Calculated properties

DFT-LDA gives Al5 Ni4 [No. 2] an electronic density of states near the Fermi level (within about 0.2 eV) of 0.320 states/eV per atom.
r²SCAN gives Cu1 Gd1 Si1 [No. 129] a magnetic moment per atom of 2.4 μ_B/atom. Measurements on Cu1 Gd1 Si1 (AlB2 type, P6/mmm) find a saturation moment per atom of 2.3 μB.
r²SCAN predicts that BaSr2Ca3 [P4/mmm] (-2% biaxial strain in the (100) plane) has a lattice constant c of 13.29 Å, a calculated density of 2.345 g/cc, a nearest-neighbor distance averaged over all atoms of 4.036 Å, a d_min(Sr–first shell) of 4.014 Å, a d_max from Sr to its first coordination shell of 4.946 Å and a perpendicular strain ε⊥ along the (100) normal of 3.987 %.
GGA-PBEsol gives Br2 Cl2 Mg1 Rb2 [No. 139] (remark: without LO-TO splitting) a highest optical phonon frequency at Γ of 266 cm⁻¹.
GGA-PBEsol predicts that Cd5 Mg1 S2 Te4 [No. 156] (remark: doubtful: the gap is so narrow that the bands may be inverted) has a conduction-band effective mass of 0.07 m_e.
GLLB-SC gives Ba1 Se3 Si1 [No. 12] a conduction-band effective mass of 0.78 m_e.
DFT-LDA predicts that body-centered cubic columbium has a V/N of 17 Å³/atom. Experiment gives it a volume of 18.56 Å³/atom (diffraction).
GGA-PBEsol gives B19 TiPd [Pmma] a V/N of 15 Å³/atom. When TiPd (Pm-3m) is measured, the volume is 16.08 Å³/atom (diffraction).
HSE06@PBE predicts that S1 Se1 Zn2 [No. 160] (under 1.5 GPa pressure) has a calculated minimum direct band gap of 2.605 eV.
HSE06+D3(BJ) predicts that COSe [R3m] has an incompressibility of 6 GPa.
DFT-LDA gives Ag1 Br7 Rb2 [No. 139] a formation energy from the elements of -1.2 eV per atom.
r²SCAN predicts that Hf1 Mg2 N4 Zr1 [No. 10] has a V/N of 11 Å³/atom.
rev-vdW-DF2 gives C6H8N2O3 [C2/c] a calculated minimum direct band gap of 3.120 eV.
HSE12s predicts that Br1 Cl14 P3 [No. 87] (-3% uniaxial deformation along [110]) has a calculated bandgap of 2.8 eV.
HSE gives Cs1 Hg1 Rb1 Te1 [No. 215] a calculated density of 5.161 g/cc, a nearest-neighbor distance averaged over all atoms of 3.767 Å and a unit-cell parameter a of 8.893 Å.
r2SCANh predicts that C4 F6 [No. 166] (under 6 GPa pressure) has a calculated bandgap of 7.0 eV.
r2SCAN+rVV10 predicts that titanium(IV) selenide (TiSe2) [No. 166] has a formation energy from the elements of -1.3 eV per atom.
DFT-LDA gives Fe1 Ni2 Pt2 Si2 [No. 12] (120° spin spiral) a maximum spin magnetic moment on a single atom of 1.297 μ_B.
r²SCAN gives Fe2Co5Ni5 [C2/m] (remark: doubtful: it includes the strain energy of another functional's geometry) a formation energy from the elements of 0.0 eV per atom.
HSE06+D3(BJ) gives rock-salt aluminium antimonide a calculated bandgap of 0.0 eV. Experiment gives AlSb (zincblende, F-43m) a band gap of 1.6 eV (0 K).
HSE predicts that Cu1 Dy1 O1 Se1 [No. 129] (under biaxial strain of -1.5% in the (100) plane) has a maximum spin magnetic moment on a single atom of 4.917 μ_B.
r²SCAN gives MnAl2Ga [P63/mmc] (spins up-up-down-down) an electronic density of states near the Fermi level (within about 0.4 eV) of 0.464 states/eV per atom and a maximum spin magnetic moment on a single atom of 2.253 μ_B.
PET-OMAD-S+D3(BJ) (machine-learned potential) gives Au1 Cl4 Cs5 [No. 12] (remark: without LO-TO splitting) a highest optical phonon frequency at Γ of 134 cm⁻¹.
r²SCAN gives LaAuZn2Si [Imm2] (-1.2% uniaxial strain along [100]) a d_max from Au to its first coordination shell of 2.606 Å and a strain averaged over the two transverse directions of 0.366 %.